Crystal	Symmetry	System	Theory	Result	experimental value
MgMoO₄	P1̄	(110)-oriented surface	r²SCAN	E_surf 0.4 J m-2	-
TlYSe2	Fd-3m	-	HSE06+D3	atomic volume 28 Å3/atom	-
BaIr₂O₆	P6₃/mcm	-	r²SCAN	calculated Eg^dir 0.07 eV	-
Sc2S3	C2/m	-	r2SCAN+D4	bulk modulus B 42 GPa	-
ordered In₀.₅Ga₀.₅Se	P6₃mc	-	r2SCAN+rVV10	crystallographic density Dx 5.27 g/cc; decomposition energy ΔEd (compound minus competing phases) 29 meV/atom; cohesive energy per atom 3.41 eV/atom	-
Nb₆Tc₇Al	R3̄	(022̄1)-oriented surface	r²SCAN	E_surf 3.1 J m-2	-
bixbyite-type Al₂O₃	-	-	r²SCAN	shear modulus of elasticity 142 GPa; E-modulus 354 GPa	Al2O3 (R-3c): shear modulus 165.3 GPa, Young's modulus 380 GPa (FP fiber)
Ta₄C₃	R3m	(0001)-oriented surface	r²SCAN	E_surf 2.8 J m-2	-
LiSr₄B₃N₆	Im3̄m	-	HSE06	calculated energy gap 3.2 eV	-
NaZr₃Nb₆N₆S₆	P3̄1m	-	a learned potential, on a structure that the potential relaxed and DFT didn't	equilibrium volume V0 from ML force field relaxation only (no DFT relaxation) 15.14 Å3/atom; E_f (MLIP energy and geometry, not DFT-relaxed) -1.493 eV/atom; MLIP energy above competing phases (MLIP-relaxed structure, no DFT relaxation) 18 meV/atom	-
Hf₇Mo₉Si₈	Pm	-	r²SCAN	crystallographic density Dx 9.98 g/cc; decomposition energy ΔEd (compound minus competing phases) 31 meV/atom; cohesive energy per atom 6.19 eV/atom; total density of states (TDOS) at EF 0.50 per eV per atom	-
BaMgPF	P4/nmm	-	the study of doping limits (r2SCAN, against HSE06's band edges)	p-type doping limit above the VBM 0.47 eV; depth of the n-type pinning level below the bottom of the conduction band -0.30 eV; higher of the two doping limits, each measured into the gap from its band edge 0.47 eV	-